Task: estimate the GGA-PBEsol result for CSi7 in R3m.
Answer: mean density of states in a window of roughly ±0.2 eV centred on EF 0.090 states/eV per atom

Task: estimate the GGA-PBEsol result for cubic Rb2S (ε_biax = -0.8% in the (001) plane).
Answer: ρ 3.050 g/cc, mean NN distance 3.299 angstrom, minimum distance from S to its nearest neighbors 3.299 angstrom, longest S–neighbour distance in the first coordination sphere 3.299 angstrom and strain along the (001) plane normal 0.583 %
Measurements on unstrained Rb2S (cubic, Fm-3m) find a density of 2.91 g/cm³ (298 K).

Q: What does PET-MAD-S 1.6 (machine-learned potential) give for wurtzite ZnO?
A: The mean atomic volume is 11.8 Å3/atom.
Experimentally, it has a volume of 11.80 Å³/atom (diffraction).

Task: estimate the r²SCAN result for antiperovskite La3InN in Pm-3m.
Answer: mean density of states in a window of roughly ±0.2 eV centred on EF 0.426 states/eV per atom

Task: estimate the r²SCAN result for AlBN2 in P-4m2.
Answer: electron band mass 0.40 m_0

Task: estimate the GGA-PBEsol result for TiRu in R-3m.
Answer: mean atomic volume 14.1 Å3/atom
In the lab, TiRu (Pm-3m) shows a volume of 14.47 Å³/atom (diffraction).

Q: What does GGA-PBE give for ordered Mg0.5Cd0.5Se in R-3m (remark: doubtful)?
A: The hole eff. mass (directional harmonic avg.) is 0.914 m_0.

Q: What does HSE06@PBE give for cubic perovskite CsCdF3 in Pm-3m?
A: The computed band gap Eg is 5.33 eV.

Task: estimate the PET-OMat-S (machine-learned potential) result for TiTaW2 in P4mm.
Answer: Hill shear modulus 57.73 GPa, Hill-averaged Young's modulus 157.8 GPa, elastic constant C11 300.1 GPa, elastic constant C12 162.7 GPa, elastic constant C13 155.3 GPa and elastic constant C33 243.4 GPa

Task: estimate the GGA-PBEsol result for SrFe2As2 in Fmmm.
Answer: elastic Debye temperature θD 341.6 K
Experimentally, SrFe2As2 (I4/mmm) has a Debye temperature of 245 K (in the distorted spin-density-wave phase, from the low-temperature heat capacity, on a single crystal).

Q: What does GGA-PBE give for CaNiF3 in Pm-3m?
A: The mean density of states in a window of roughly ±0.2 eV centred on EF is 0.434 states/eV per atom, the spin polarisation near the Fermi level is -80.43 % and the largest atomic spin magnetic moment is 1.176 Bohr magnetons.

Q: What does PET-MAD-S 1.6 (machine-learned potential) give for PtAg3 in Pmmm (remark: without LO-TO splitting)?
A: The highest optical phonon frequency at Γ is 168 cm-1.